Computed values

Crystal & Symmetry & System & Functional & Average volume per atom [Å³ per atom] & experiment \\
\hline
Rh2ZnB2 & I4/mmm & - & r²SCAN & 10.9 & - \\
MgSbS & Pmn21, no. 31 & - & r²SCAN & 23.2 & - \\
GaAl3N4 & C2/m & -0.5% biaxial strain in the (001) plane & PET-MAD-S 1.6 (machine-learned potential) & 8.5 & - \\
Ga2Sc2AlN5 & R-3m, no. 166 & - & PET-OMAD-S (machine-learned potential) & 9.9 & - \\
Al7Zn2 & P-31m, no. 162 & - & r²SCAN & 15.7 & - \\
RhLaLi2O4 & P2/m, no. 10 & - & r²SCAN & 11.6 & - \\
TiCr2 & Fd-3m & +1% uniaxial strain along [111] & LDA & 12.6 & unstrained TiCr2 (P63/mmc): volume 14.05 Å³/atom (diffraction) \\
CoAl5 & Pmmm & - & PET-OMat-S (machine-learned potential) & 14.7 & - \\